Formula & Symmetry & System & experiment & Theory & Remark & Result \\
\hline
cubic barium stannate & No. 221 & -0.5% strain applied along the [001] axis & unstrained BaSnO3 (perovskite, Pm-3m): band gap = 3.1 eV & PBE0@PBE & - & calculated band-gap energy 2.75 eV \\
TaW3Se8 & Imm2 & - & - & rev-vdW-DF2 & - & heat of formation -0.61 eV per atom \\
CdHgTe2 & P3m1 & -2% biaxial strain in the (0001) plane & - & DFT (LDA) & without LO-TO splitting & highest phonon wavenumber at q = 0 (without LO–TO splitting) 158 cm-1 \\
ordered AgCl0.8Br0.2 & No. 12 & - & - & DFT-PBEsol & - & frequency of the lowest Γ-point optical mode (negative values denote imaginary frequencies) 32.45 cm-1 \\
NiAl6 & No. 166 & (0001)-plane biaxial strain: -1.2% & - & DFT-PBEsol & - & volume 14.8 Å^3/atom \\
Sc2InGaN4 & No. 11 & (001)-plane biaxial strain: -1.6% & - & DFT-PBEsol & - & maximum first-shell In–neighbour separation r_max 2.304 angstrom; relative change in the (001) interplanar spacing 0.816 % \\
β′-ZnAg & - & - & volume = 15.72 Å³/atom (diffraction) & vdW-DF-C09 & - & volume 15.1 Å^3/atom \\
Sc2TaVO8 & No. 82 & (001)-plane biaxial strain: -2% & - & DFT (r2SCAN) & - & relative change in the (001) interplanar spacing 1.609 % \\